Computed values

We ran MACE-MPA-0 (machine-learned potential) on hexagonal AsGaTb in P-6m2 (remark: without LO-TO splitting) and found that its ω_max(Γ) is 200 cm⁻¹.

Measurements on unstrained C2K2Pd (P-3m1) find a highest zone-centre phonon of 1850 cm⁻¹ (powder, Raman). When trigonal C2K2Pd in P-3m1 (ε_[0001] = -1.2%, uniaxial) is calculated with PET-MAD-S 1.6 (machine-learned potential) (remark: without LO-TO splitting), the ω_max(Γ) is 1856 cm⁻¹.

We ran PBEsol on trigonal C2Hf2SiZr in P3m1 (-3.6% (0001) biaxial strain) and found that its lattice constant a is 3.165 Å, its lattice constant c is 9.533 Å, its crystal density is 10.05 g/cm3, its mean NN distance is 2.322 Å, its shortest bond length from Hf to its first coordination sphere is 2.198 Å and its d_max from Hf to its first coordination shell is 2.298 Å.

When orthorhombic C2Hf3N6Nb5 in Amm2 (+2% (001) biaxial strain) is calculated with optB88-vdW, the mean density of states in a window of roughly ±0.4 eV centred on EF is 0.350 states/eV per atom.

We ran PBE on InGa4AlN6 in Cm and found that its computed energy band gap is 1.53 eV.

When rhombohedral Bi2FeInO6 in R3 is calculated with r2SCAN, the maximum spin magnetic moment on a single atom is 4.071 μ_B.

When monoclinic O8Ru2TiW in P2/m (ε_[001] = +0.75%, uniaxial) is calculated with PBEsol, the cell volume per atom is 10.6 Å³ per atom.

In experiments on unstrained InN (wurtzite, P63mc), the band gap is 0.7 eV (298 K, approximate). We ran LAK on wurtzite InN in P63mc (+0.75% biaxial strain in the (0001) plane) and found that its computed direct band gap is 0.213 eV.

When trigonal CdGa2O6Sn in P-3m1 is calculated with r²SCAN+D3(BJ), the crystal density is 6.421 g/cm3, the mean NN distance is 1.957 Å, the lattice constant a is 3.227 Å, the lattice constant c is 13.38 Å and the mean distance between the gallium site and the 4 closest atoms is 1.902 Å.

When orthorhombic Fe2PdPt in Cmcm is calculated with PBE, the cell volume per atom is 13.9 Å³ per atom.

We ran PBEsol on trigonal Co7Ir3 in P3m1 (at 2.5 gigapascals) (remark: doubtful: the run may have ended in a false, metastable or unconverged electronic or spin state) and found that its cell volume per atom is 11.6 Å³ per atom.

When cubic HfS8Zr3 in P-43m is calculated with PBEsol, the computed energy band gap is 0.86 eV.